Compound	Symmetry	Case	Functional	Remark	Result	measured
KGdIr₂Se₆	P4/mmm	biaxial ε∥ = +1.2%, (001) plane	PET-OMat-S (machine-learned potential)	-	volume 24.1 Å³ per atom	-
Ga3AlB2N6	Amm2	-	vdW-DF-cx	doubtful	hole mass (harmonic mean over directions) 0.607 m_e	-
WMoS₂Se₂	Pm	biaxial ε∥ = -4.5%, (001) plane	GFN1-xTB (tight binding)	doubtful: it relaxed to a cell whose proportions differ from the given one's by over 8%	lowest optical phonon at the zone centre (negative if imaginary) 117.6 cm⁻¹	-
NaCl-type KI	-	at 4.5 GPa	r2SCAN+D3(BJ)	-	electron effective mass 0.46 electron masses	KI (Fm-3m) at ambient pressure: electron mass 0.536 m_e (polaron mass, cyclotron resonance)
Ag	Im-3m	-	PBE	-	density 9.976 g/cm³; mean distance to the nearest neighbour 2.857 Å; lattice constant a 3.299 Å; mean distance from the Ag site to its 8 nearest neighbours 2.857 Å	Ag (Fm-3m): density 10.5 g/cm³ (bulk)
BiSb3S2Te4	Cm	-	PET-MAD-S 1.6+D3(BJ) (machine-learned potential)	-	shear modulus (Hill average) 17.88 GPa; Young's modulus (Hill average) 45.19 GPa	-
CuAu-type InGaP₂	-	-	PET-OMAD-S+D3(BJ) (machine-learned potential)	without LO-TO splitting	highest zone-center phonon 345 cm⁻¹	InGaP2 (alloy, F-43m): highest zone-centre phonon 372 cm⁻¹ (infrared transmission)
Ga₂SiO₅	Pnnm	biaxial ε∥ = +1%, (010) plane	PBE	-	lattice constant a 8.185 Å; lattice constant b 8.170 Å; lattice constant c 5.880 Å; density 4.181 g/cm³; mean distance to the nearest neighbour 1.749 Å; shortest distance from O to its first shell of neighbours 1.649 Å	-
ScGe₂SbSe₅	P3m1	-	LDA	-	electron effective mass 0.58 electron masses	-
VTiCN	R3m	ε_[0001] = -1.5%, uniaxial	PET-OMAD-S (machine-learned potential)	-	volume 9.0 Å³ per atom	-
Sc₂BiSbSe₄Te₂	-	2D sheet	r²SCAN	doubtful	electron affinity 3.10 eV	-
Al₈As₅Sb₃	Cm	-	r²SCAN	doubtful: it includes the strain energy of another functional's geometry	formation energy -0.46 eV per atom	-
Zr₂Mo₂C₃Si	P6₃mc	ε_[1-100] = +1.5%, uniaxial	PBEsol	-	density of states within about 0.4 eV of the Fermi level 0.371 states/eV per atom; energy relative to the unstrained cell 2.808 meV/atom; uniaxial stress, positive in tension 4.689 GPa	-
HgZnS2	R3m	+2% biaxial strain in the (0001) plane	Stillinger-Weber (force field)	-	volume 22.8 Å³ per atom	-
Ti5TaO10	Amm2	-	PBEsol	-	density of states within about 0.4 eV of the Fermi level 0.473 states/eV per atom	-
Sr₃Zr₂HfO₉	P-3m1	-	HSE06@PBE	-	theoretical band gap 5.27 eV	-
O2-LiCoO₂	P6₃mc	-2.25% biaxial strain in (0001), no Poisson relaxation	HSE06	-	theoretical band gap 4.26 eV	-
YTaO₄	P2₁	biaxial ε∥ = -1%, (001) plane	HSE06@PBE	-	theoretical smallest direct gap 5.306 eV	unstrained YTaO4 (C2/c): band gap 5.0 eV (transmittance)
cubic Na₃PS₄	-	-	GW (G0W0@PBE)	-	theoretical smallest direct gap 3.950 eV	Na3PS4 (P-421c): band gap 4.05 eV (powder, UV-vis diffuse reflectance)
MgZnO₂	P-4m2	biaxial ε∥ = -0.75%, (001) plane	optB88-vdW	-	volume 12.2 Å³ per atom	-
Pt₅AgCu₃Al₃	P2/m	-	MACE-MPA-0 (machine-learned potential)	-	lowest optical phonon at the zone centre (negative if imaginary) 64.42 cm⁻¹	-
Nb4CN3	P3m1	P3m1 order with 25% unlike pairs	PBE	-	theoretical band gap 0.00 eV	-
Ag₂SiTeO₆	R3	biaxial ε∥ = +3.6%, (0001) plane	LDA	-	strain normal to the (0001) plane -4.015 %	-
Ba₂MnMoO₆	Fm-3m	at 4.5 GPa	LAK	-	theoretical band gap 0.00 eV	-